{"formula": "ZnSn(SO4)3", "sg": "R3c, no. 161", "xc": "r2SCAN", "zz component of the Zn electric-field-gradient tensor in its principal axis system [×10²¹ V/m²]": 0.42, "asymmetry parameter η of the Zn EFG tensor": 0.00, "unsigned quadrupole coupling constant (QCC) of Zn [MHz]": 1.25, "highest ν_NQR(Zn) [MHz]": 0.376, "zz component of the Sn electric-field-gradient tensor in its principal axis system [×10²¹ V/m²]": 0.77, "asymmetry parameter η of the Sn EFG tensor": 0.00}
{"formula": "1T-NbSe2", "sg": "P-3m1, no. 164", "xc": "r2SCAN+rVV10", "lightness (L*)": 63, "a*": 10, "yellowness (b*)": 12, "C* (CIELAB color)": 15}
{"formula": "brownmillerite-type Ca2Co2O5", "sg": "Pbcm, no. 57", "xc": "r2SCAN+U", "mean atomic volume [Å3/atom]": 11.9, "experiment": "volume 12.01 Å³/atom (300 K, diffraction)"}
{"formula": "ErSeI", "sg": "Pmmn, no. 59", "xc": "r2SCAN+rVV10", "electron band mass [mₑ]": 0.74}